Simulation summary

formula & space group & system & method & remark & result & experiment \\
\hline
intermetallic Zr₆FeSn₂ & P-62m & spin polarization neglected & r2SCAN & - & formation energy per atom -0.37 eV per atom & - \\
sodium copper chloride Na₇Cu₂Cl₁₁ & P-1 & - & r2SCAN & - & largest local moment 0.57 μB; net magnetization 0.00 T; ferromagnetic stabilization energy relative to the lowest competing magnetic order -4.1 meV per magnetic atom & - \\
rubidium uranium oxide Rb₂U₃O₁₀ & I4/mmm & - & r2SCAN & - & calculated bandgap 1.01 eV & - \\
intermetallic Mg₃Pd & Pnma & - & PBE & - & calculated bandgap 0.00 eV & - \\
tetragonal spinel CoO₄V₂ & - & - & r2SCAN+U+rVV10 & - & calculated minimum direct band gap 1.16 eV & - \\
intermetallic La₂ZnBi₄ & P-4m2 & - & r2SCAN & - & volumetric mass density 9.03 g/cm³; energy above the lowest-energy combination of other phases -6 meV atom⁻¹; E_coh per atom 3.40 eV per atom; Fermi-level density of states 0.31 per eV per atom & - \\
BaLu₃NO₄ & Cmc2₁ & - & PBE & - & formation energy per atom -2.88 eV per atom & - \\
trigonal Cr₂S₃ & - & - & r2SCAN+rVV10 & the magnetic order is undecided & net magnetic moment μ 0.00 μ_B/atom & - \\
iridium fluoride IrF₆ & R-3 & - & r2SCAN & - & volume 14.4 Å3/atom & IrF6 (Pnma): volume 14.22 Å³/atom (diffraction) \\
CaO₅SiTi & Cmme & - & r2SCAN & - & volumetric mass density 3.05 g/cm³; energy above the lowest-energy combination of other phases 94 meV atom⁻¹; E_coh per atom 6.43 eV per atom & CaO5SiTi (sphene): density 3.5 g/cm³ (mineral, listed as specific gravity) \\
magnesium gallium telluride MgGa₂Te₄ & R-3m & - & r2SCAN+rVV10 & - & net magnetic moment μ 0.00 μ_B/atom & - \\
titanium vanadium oxide TiV₃O₆ & R3 & - & r2SCAN+U & - & formation energy per atom -2.71 eV per atom & - \\